Calculated properties

Sr2MnNbO6 [C2/m]
functional: r²SCAN
average volume per atom: 12.5 Å³/atom

Al2CrO4 [Imma]
functional: r²SCAN+U+rVV10
average volume per atom: 9.7 Å³/atom

Cl2 Pd1 [Cccm, #66]
functional: r²SCAN+rVV10
average volume per atom: 22.0 Å³/atom
experiment: Cl2 Pd1 (Pnnm): volume = 23.33 Å³/atom (diffraction)

Ga2 Hf1 Ir1 [Cmcm, #63]
functional: r²SCAN
D_calc: 12.93 g/cm^3
E_coh per atom: 5.49 eV/atom
total density of states (TDOS) at E_F: 0.34 per eV per atom